Simulation summary

According to LDA, layered hexagonal AlN alloyed with Ca and Zr (16.7% and 16.7% of the cation sublattice, respectively), flat layers imposed (no applied stress, one SQS realization with cell contents Al32Ca8Zr8N48) (remark: not checked against measurements) has an a lattice parameter of 3.461 Å and a c-axis lattice parameter of 4.357 Å.
According to r2SCAN, polar orthorhombic (Pca21) Hf0.75Zr0.25O2 (no applied stress, one SQS realization with cell contents Hf24Zr8O64) has an a lattice parameter of 5.257 Å, a unit-cell edge b of 5.040 Å and a c-axis lattice parameter of 5.069 Å.
At the HSE06 level, wurtzite Al0.75Sc0.25N co-doped with Zn on 4.17% of cation sites and O on 4.17% of anion sites (no applied stress, one SQS realization with cell contents Al34Sc12Zn2N46O2) (remark: not checked against measurements) shows an a lattice parameter of 3.223 Å and a c-axis lattice parameter of 5.016 Å.
At the LDA level, layered hexagonal AlN doped with 4.17 cat% B, held flat (no applied stress, one SQS realization with cell contents Al46B2N48) (remark: not checked against measurements) shows an a lattice parameter of 3.236 Å and a c-axis lattice parameter of 4.155 Å.
At the r2SCAN level, Ca+Ta co-substituted rocksalt GaN (cation-site fractions: 16.7% Ca, 8.33% Ta) (no applied stress, one SQS realization with cell contents Ga36Ca8Ta4N48) (remark: not checked against measurements) shows an a lattice parameter of 4.459 Å.
At the LDA level, rutile TiO2 ((100) film strained 25% of the way to the lattice of RuO2, space group Pnnm, the ideal rutile cell's axes) (remark: not checked against measurements) shows a unit cell parameter a of 4.538 Å, a cell parameter along the b axis of 4.521 Å, a c-axis lattice constant of 2.959 Å and a cell volume per formula unit of 30.35 Å³.
At the r2SCAN level, Dy-doped zinc-blende GaN (8.33% of cations replaced) (no applied stress, one SQS realization with cell contents Ga44Dy4N48) (remark: not checked against measurements) shows an a lattice parameter of 4.562 Å.
According to r2SCAN+rVV10, In-doped wurtzite GaN with In on 16.7% of cation sites ((0001) epitaxial film, +2% biaxial strain, alloy modeled by one Ga40In8N48 SQS) (remark: not checked against measurements) has an a lattice parameter of 3.301 Å and a c-axis lattice parameter of 5.202 Å.
At the r2SCAN+rVV10 level, the anatase polymorph of TiO2 (epitaxial (101) film at -1% misfit strain, C2/m symmetry, axes referred to the undistorted anatase cell) (remark: not checked against measurements) shows a unit cell parameter a of 3.797 Å, a cell parameter along the b axis of 3.737 Å, a c-axis lattice constant of 9.474 Å, a cell volume per formula unit of 33.61 Å³ and a maximum deviation of the cell angles from 90° of 1.0 deg.
At the r2SCAN level, layered hexagonal GaN alloyed with Ca and Hf (4.17% and 4.17% of the cation sublattice, respectively), flat layers imposed (no applied stress, one SQS realization with cell contents Ga44Ca2Hf2N48) (remark: not checked against measurements) shows an a lattice parameter of 3.351 Å and a c-axis lattice parameter of 4.728 Å.
Experiment gives CaCd (Pm-3m) a = 3.83 Å (bcc). At the PBEsol level, B2 CaCd (space group Pm-3m) shows a unit-cell parameter a of 3.770 Å.
According to LDA, cation-codoped polar orthorhombic HfO2 containing Al (3.12% of cation sites) and V (3.12% of cation sites) (no applied stress, one SQS realization with cell contents Hf30AlVO64) (remark: not checked against measurements) has an a lattice parameter of 5.188 Å, a unit-cell edge b of 4.957 Å and a c-axis lattice parameter of 4.985 Å.
According to HSE06, polar orthorhombic (Pca21) Hf0.5Zr0.5O2 with Y on 6.25% of the cation sites and Ta on 6.25% of the cation sites (stress-free, one quasi-random Hf14Zr14Y2Ta2O64 cell) (remark: not checked against measurements) has an a lattice parameter of 5.262 Å, a unit-cell edge b of 5.055 Å and a c-axis lattice parameter of 5.082 Å.
In the lab, CaH3Ni (Pm-3m) shows a = 3.553 Å (powder XRD). At the r2SCAN level, cubic perovskite CaH3Ni shows a unit-cell parameter a of 3.499 Å.
According to PBEsol, a perovskite (BaTiO3)_8 cell with N occupying 1 and F occupying 1 of the O positions (lowest-energy configuration found, zero stress, space group Cm, pseudocubic axes with a ≤ b ≤ c) (remark: not checked against measurements) has a unit cell parameter a of 3.961 Å, a cell parameter along the b axis of 3.961 Å, a c-axis lattice constant of 4.074 Å, a cell volume per formula unit of 63.90 Å³, an average cation–anion–cation bond angle between linked octahedra of 173.2 deg and a maximum deviation of the cell angles from 90° of 0.1 deg.
At the r2SCAN+rVV10 level, wurtzite GaN co-doped with Mg (4.17% of cation sites) and Ti (4.17% of cation sites) (no applied stress, one SQS realization with cell contents Ga44Mg2Ti2N48) (remark: not checked against measurements) shows an a lattice parameter of 3.189 Å and a c-axis lattice parameter of 5.177 Å.
At the LDA level, wurtzite GaN co-doped with Zn (16.7% of cation sites) and Si (16.7% of cation sites) (no applied stress, one SQS realization with cell contents Ga32Zn8Si8N48) (remark: not checked against measurements) shows an a lattice parameter of 3.124 Å and a c-axis lattice parameter of 5.094 Å.
According to PBEsol, SrSnO3 crystallized in a perovskite lattice ((001) film, +1% biaxial epitaxial strain, Pnma, apc ≤ bpc) (remark: not checked against measurements) has a unit cell parameter a of 4.085 Å, a cell parameter along the b axis of 4.085 Å, a c-axis lattice constant of 4.011 Å, a cell volume per formula unit of 66.92 Å³ and an average cation–anion–cation bond angle between linked octahedra of 155.9 deg.
At the r2SCAN level, NbRh3 (space group #194) shows a unit-cell parameter a of 5.5035 Å and a c-axis lattice parameter of 4.4094 Å.
When AuIn2 (Fm-3m) is measured, a = 6.5 Å (C1 (fluorite or antifluorite type)). At the PBEsol level, blue gold (AuIn2) shows a unit-cell parameter a of 6.5393 Å.
At the LDA level, wurtzite GaN co-doped with Ca (16.7% of cation sites) and Zr (16.7% of cation sites) (no applied stress, one SQS realization with cell contents Ga32Ca8Zr8N48) (remark: not checked against measurements) shows an a lattice parameter of 3.325 Å and a c-axis lattice parameter of 5.240 Å.
At the r2SCAN+rVV10 level, B1-phase AlN with Sc occupying 66.7% of cation sites (no applied stress, one SQS realization with cell contents Sc32Al16N48) shows an a lattice parameter of 4.361 Å.
At the HSE06 level, HfO2:Ni (Pca2₁, 3.12% cation-site substitution, 1.56% of O sites vacant for charge balance) (no applied stress, one SQS realization with cell contents Hf31NiO63) (remark: not checked against measurements) shows an a lattice parameter of 5.243 Å, a unit-cell edge b of 5.032 Å and a c-axis lattice parameter of 5.073 Å.
According to r2SCAN+rVV10, R3c-LiNb0.636Ta0.364O3, 180° wall on (11-20) (the Y wall, one random arrangement of 220 sites) has a unit-cell edge a of a single domain of 5.116 Å and a single-domain lattice constant c of 13.81 Å.
At the r2SCAN level, wurtzite AlN co-doped with Zn (16.7% of cation sites) and Hf (16.7% of cation sites) ((0001) epitaxial film, -1% biaxial strain, alloy modeled by one Al32Zn8Hf8N48 SQS) (remark: not checked against measurements) shows an a lattice parameter of 3.186 Å and a c-axis lattice parameter of 5.111 Å.
According to r2SCAN, wurtzite AlN with Sc on 20.8% of the cation sites (stress-free, one quasi-random Al38Sc10N48 cell) has an a lattice parameter of 3.201 Å and a c-axis lattice parameter of 5.017 Å.
At the r2SCAN level, LuNiAl2 (space group Cmcm) (axes a < c < b) shows a unit-cell parameter a of 4.016 Å, a unit-cell edge length b of 9.835 Å and a c-axis lattice parameter of 6.782 Å.
At the r2SCAN+rVV10 level, perovskite PbTiO3 ((001) film at 0% biaxial strain, space group Amm2, pseudocubic axes a ≤ b) (remark: not checked against measurements) shows a unit cell parameter a of 3.986 Å, a cell parameter along the b axis of 3.986 Å, a c-axis lattice constant of 3.895 Å, a cell volume per formula unit of 61.89 Å³ and an average cation–anion–cation bond angle between linked octahedra of 167.7 deg.
At the r2SCAN level, the rock-salt phase of GaN containing 6.25 at.% Mg (cation basis) with a compensating N-site vacancy fraction of 2.08% (no applied stress, one SQS realization with cell contents Ga45Mg3N47) (remark: not checked against measurements) shows an a lattice parameter of 4.230 Å.
According to LDA, wurtzite AlN with Y on 8.33% of the cation sites ((0001) film at +1% biaxial strain, one quasi-random Al44Y4N48 cell) (remark: not checked against measurements) has an a lattice parameter of 3.181 Å and a c-axis lattice parameter of 4.945 Å.
At the LDA level, Lu-doped wurtzite AlN with Lu on 41.7% of cation sites (no applied stress, one SQS realization with cell contents Al28Lu20N48) (remark: not checked against measurements) shows an a lattice parameter of 3.345 Å and a c-axis lattice parameter of 5.071 Å.
At the LDA level, wurtzite GaN co-doped with Li (8.33% of cation sites) and P (8.33% of cation sites) (no applied stress, one SQS realization with cell contents Ga40Li4P4N48) (remark: not checked against measurements) shows an a lattice parameter of 3.134 Å and a c-axis lattice parameter of 5.116 Å.